Calculated properties

crystal  space group  system  functional  remark  result  observed
Hf3S2SeTe3  R3  -1% biaxial strain in the (0001) plane  rVV10  without LO-TO splitting  highest-frequency Γ mode without LO–TO splitting 271 cm-1  -
HfAuAl  P-6m2  -  MACE-MPA-0 (machine-learned potential)  -  Hill shear modulus 65.70 GPa; polycrystalline Young's modulus (Hill) 171.0 GPa; elastic constant C11 259.6 GPa; elastic constant C12 121.4 GPa; elastic constant C13 88.61 GPa; elastic constant C33 198.4 GPa  -
Ba3Sc4O9  R-3  -  r²SCAN+D3(BJ)  doubtful: the cell's symmetry or starting geometry may have kept it from a lower structure  hole effective mass (harmonic mean over directions) 1.249 m0  -
Ca2C  Fm-3m  -  DFT (PBEsol)  -  ΔE_f 0.3 eV/atom  -
Mg2Sn2P3As  C2  ε_biax = +2.25% in the (001) plane, all other strains zero  r2SCAN meta-GGA  without LO-TO splitting  highest-frequency Γ mode without LO–TO splitting 334 cm-1  -
ZrTe  P4/nmm  -1.2% biaxial strain in the (001) plane  rVV10  -  average volume per atom 26 Å³/atom  unstrained ZrTe (P-6m2): volume 23.68 Å³/atom (diffraction)
LaPt2Si  R-3m  -  PET-OMAD-S (machine-learned potential)  -  elastic constant C44 15.40 GPa; Poisson's ratio (Hill) 0.395; longitudinal wave velocity of the polycrystalline aggregate 3.686 km/s; isotropic aggregate V_S 1.537 km/s; θ_D from elastic constants 190.8 K  LaPt2Si (Cmcm): Debye temperature 225 K (polycrystal, calorimetric, low-temperature specific heat)
Ba2SeF2  I4/mmm  -  r2SCAN meta-GGA  without LO-TO splitting  highest-frequency Γ mode without LO–TO splitting 270 cm-1  -
Cs3TaO2S2  Imm2  -  PBEsol+U  -  computed minimum direct energy gap 3.189 eV  -
RhCo3Pt2  P2/m  -  DFT (PBEsol)  -  mass density 14.59 g cm⁻³; mean nearest-neighbour (NN) spacing 2.594 angstrom; lattice parameter a 4.495 angstrom; lattice parameter b 2.642 angstrom; length of lattice vector c 6.424 angstrom; conventional-cell β 91.69 degrees  -
NiAs-type RhBi  -  -  HISS  -  computed band gap 0.0 eV  band gap 0 eV (B8_1, a metal, no gap)
Sc2AsPS8  P1  -  rVV10  -  average volume per atom 23 Å³/atom  -